DFT results

Formula & Symmetry & Theory & Atomic volume [A^3/atom] & experiment \\
\hline
Li$_{4}$Si$_{2}$TeSe$_{4}$S & Cm, monoclinic & PET-OMat-S+D3(BJ) (machine-learned potential) & 22.4 & - \\
Zr$_{12}$In$_{2}$BiSb & Fm$\bar{3}$, cubic & GGA-PBEsol & 21.8 & - \\
Al5In2GaSb4As4 & P1 & HSE & 28.0 & - \\
CeY3Rh4P4 & C2 & GGA-PBEsol & 18.2 & - \\
CaV$_{2}$O$_{6}$ & C2/c, monoclinic & GGA-PBEsol & 16.0 & - \\
TaNb$_{2}$Si$_{2}$ & P4/mbm, tetragonal & MS-B86bl & 15.7 & - \\
Sb$_{6}$Se$_{2}$Te$_{7}$ & Cm, monoclinic & rVV10 & 32.8 & - \\
U2Ir2Ga & P4/mbm & MACE-MPA-0 (machine-learned potential) & 20.0 & - \\
YbNi$_{2}$B$_{2}$C & I4/mmm, tetragonal & r²SCAN & 10.5 & - \\
MgBeSe$_{2}$ & Cm, monoclinic & r²SCAN & 21.4 & - \\
La$_{2}$BiSbO$_{8}$ & C2, monoclinic & SevenNet-0+D3(BJ) (machine-learned potential) & 14.5 & - \\
Ir$_{2}$RhS$_{8}$ & P$\bar{1}$, triclinic & r²SCAN & 16.7 & - \\
Mn4WNb & #164 & PET-OMat-S (machine-learned potential) & 12.8 & - \\
Ni$_{3}$PtS$_{4}$ & Fmmm, orthorhombic & PET-OMat-S (machine-learned potential) & 16.6 & - \\
Rb2Na2Cd2TeSe3 & Pm & SevenNet-0 (machine-learned potential) & 33.2 & - \\
Mg$_{2}$Au$_{3}$Hg$_{4}$ & C2/m, monoclinic & GGA-PBEsol & 19.2 & - \\
Ba$_{3}$InGaSn$_{2}$ & Imm2, orthorhombic & r²SCAN & 36.7 & - \\
Pt3Au & Pmmm & GGA-PBEsol & 15.5 & - \\
Be$_{3}$ZnTe$_{2}$S$_{2}$ & Cmm2, orthorhombic & B1WC & 19.1 & - \\
CdTe & Pmmn, orthorhombic & GGA-PBEsol & 37.4 & CdTe (F-43m): volume = 34.01 Å³/atom (diffraction) \\
TaMnCoAl & F-43m & r²SCAN & 12.8 & - \\
InSb2Te4 & R-3m & LDA & 30.6 & - \\
ordered Hf$_{0.5}$Ti$_{0.5}$O$_{2}$ & I4$_{1}$md, tetragonal & vdW-DF-cx & 11.5 & - \\
V3W & Immm & r²SCAN & 14.0 & - \\